Calculated properties

When K5(O2)Br3 (P4/mbm) is calculated with r2SCAN+rVV10, the atomic volume is 29 Å³ per atom.
We ran r2SCAN on CaLaAgSe2S (Cmcm) and found that its atomic volume is 24 Å³ per atom.
We ran HSE06 on Si7Se12S2 (I-4) and found that its atomic volume is 44 Å³ per atom.
When CsPrZnS3 (Cmcm) is calculated with r2SCAN+rVV10, the atomic volume is 29 Å³ per atom.
We ran r2SCAN+rVV10 on beta-As2Te3 (R-3m) and found that its atomic volume is 28 Å³ per atom. As measured, As2Te3 (C2/m) has a volume of 28.45 Å³/atom (diffraction).
When HgPbSb (P-6m2) is calculated with r2SCAN+rVV10, the atomic volume is 29 Å³ per atom.
We ran r2SCAN on Cs4Hg3ZnIn2Al2Te12 (C2) and found that its atomic volume is 40 Å³ per atom.
When aluminium vanadate (P2/c) is calculated with r2SCAN, the atomic volume is 9 Å³ per atom.
When LiCu2ZnTe4 (I-42m) is calculated with r2SCAN+rVV10, the atomic volume is 26 Å³ per atom.
We ran r2SCAN on Na2TlW2Mo2O12 (Pmma) and found that its atomic volume is 12 Å³ per atom.
We ran r2SCAN on Fe4AsTe3 (P-43m) and found that its atomic volume is 26 Å³ per atom.
When Li4Cu2Te2Se (P-3m1) is calculated with r2SCAN+D4, the atomic volume is 19 Å³ per atom.
When Bi4CoRh3Te4 (R3) is calculated with r2SCAN+rVV10, the atomic volume is 23 Å³ per atom.
We ran r2SCAN on ScNb (Pm-3m) and found that its atomic volume is 21 Å³ per atom.
When HfGeTe (P4/nmm) is calculated with r2SCAN, the atomic volume is 24 Å³ per atom. As measured, HfGeTe (P4/nmm) has a volume of 21.22 Å³/atom (diffraction).
We ran r2SCAN on CuAu3H (P4/nmm) and found that its atomic volume is 14 Å³ per atom.
We ran r2SCAN+D4 on Li3Se4 (P-6m2) and found that its atomic volume is 21 Å³ per atom.
We ran r2SCAN on Y4ZnS3 (Pm-3m) and found that its atomic volume is 22 Å³ per atom.
When vanadium dioxide (I4/m) is calculated with r2SCAN+U, the atomic volume is 12 Å³ per atom. In experiments on VO2 (P21/c), the volume is 9.84 Å³/atom (diffraction).
We ran r2SCAN+rVV10 on KLiMgSiS4 (I-4) and found that its atomic volume is 22 Å³ per atom.
When Li3Mn3Sn2 (Cmmm) is calculated with r2SCAN, the atomic volume is 17 Å³ per atom.
When GeSi15C16 (P-42m) is calculated with HSE06, the atomic volume is 10 Å³ per atom.
When YAuTe2 (P-421m) is calculated with r2SCAN, the atomic volume is 29 Å³ per atom.
We ran r2SCAN on Ti3B4N (R-3m) and found that its atomic volume is 9 Å³ per atom.
When Mg4Ni6Ge2O12(AsO4) (Cm) is calculated with r2SCAN, the atomic volume is 10 Å³ per atom.
We ran r2SCAN on hafnium dodecaboride (Fm-3m) and found that its atomic volume is 8 Å³ per atom.
When Mg3Te2Se (Imm2) is calculated with r2SCAN+rVV10, the atomic volume is 31 Å³ per atom.
We ran r2SCAN on Rh2VO6 (P42/mnm) and found that its atomic volume is 10 Å³ per atom.
We ran r2SCAN on tantalum oxytribromide (P42/mnm) and found that its atomic volume is 28 Å³ per atom.
We ran r2SCAN on Be4SbO7 (F-43m) and found that its atomic volume is 9 Å³ per atom.
When SrMgZn2O4 (Cm) is calculated with r2SCAN, the atomic volume is 14 Å³ per atom.
When CaBi2O6 (P-31m) is calculated with r2SCAN+rVV10, the atomic volume is 15 Å³ per atom.